1. NaYSe2 (R-3m): PBE conduction-band effective mass 0.53 m₀
2. rock-salt HfC (Fm-3m), at 12 GPa: PBE computed energy band gap 0.00 eV
3. GaIn2 (Fm-3m): PBE computed energy band gap 0.00 eV
4. C2HfTa (P4/mmm, no. 123): r2SCAN (remark: without LO-TO splitting) maximum zone-center phonon frequency (no LO-TO splitting) 628 cm-1
5. cubic F2Sr (Fm-3m, no. 225): PBEsol conduction-band effective mass 0.51 m₀
6. γ-AlTi, at 5 GPa: PBEsol D(E) averaged from about 0.2 eV below to about 0.2 eV above EF 0.875 states/eV per atom, average Fermi velocity 3.815 10⁵ m/s, unscreened plasma energy averaged over polarisation directions 5.088 eV, free-carrier plasma energy in the ab plane 5.254 eV, Drude plasma energy ħω_p along the c axis 4.739 eV, orientation-averaged ρλ product 8.302 10⁻¹⁶ Ω m²
7. Ag, -1.5% biaxial strain in the (001) plane: revPBE (remark: doubtful: the k-mesh, or the interpolation on it, may be too coarse) cell volume per atom 18.1 Å3/atom; vs experimental value: unstrained Ag (Fm-3m): volume = 17.05 Å³/atom (293 K, diffraction)
8. Bi3Sr (Pm-3m, no. 221): LDA cell volume per atom 30.1 Å3/atom
9. MoNRu (I-4m2, no. 119): vdW-DF-cx D(E) averaged from about 0.2 eV below to about 0.2 eV above EF 0.787 states/eV per atom
10. Li8OS3 (Pm-3m, no. 221): PET-MAD-S 1.6 (machine-learned potential) (remark: doubtful: the cell and its end members may not have kept one structure) ΔE_mix vs. Fm-3m Li2O and Fm-3m Li2S 87.52 meV per atom
11. zinc-blende SiSn: GFN1-xTB (tight binding) cell volume per atom 27.4 Å3/atom
12. Ti2HfCN2 (P3m1): PBEsol (ρλ)_ab 8.404 10⁻¹⁶ Ω m², ρλ along the c-axis 10.54 10⁻¹⁶ Ω m², Poisson's ratio (Hill) 0.219, polycrystalline longitudinal elastic wave velocity vl 7.912 km/s, vt (polycrystal) 4.748 km/s, Debye temperature derived from elastic moduli 719.5 K
13. 1T-S2Sn, -2.25% uniaxial strain along [1-100], other dimensions held: LDA computed minimum direct band gap 1.661 eV; vs experimental value: unstrained S2Sn (P-3m1): smallest direct gap = 2.88 eV (optical measurement)
14. MoSi2-type Ti2Pd (I4/mmm): r2SCAN (ρλ)_ab 10.25 10⁻¹⁶ Ω m², ρλ along the c-axis 14.30 10⁻¹⁶ Ω m²
15. purple plague (Al2Au), +2% biaxial strain in the (001) plane: r2SCAN (ρλ)_ab 10.14 10⁻¹⁶ Ω m², ρλ along the c-axis 10.92 10⁻¹⁶ Ω m², strain energy 5.910 meV per atom, mean in-plane stress σ∥ (positive = tensile) 2.662 GPa
16. NbP (I4_1md, no. 109), at 3 GPa: PET-OMAD-S (machine-learned potential) bulk modulus B0 190 GPa; vs experimental value: NbP (I41md) at ambient pressure: bulk modulus = 207 GPa (synchrotron XRD in a diamond anvil cell)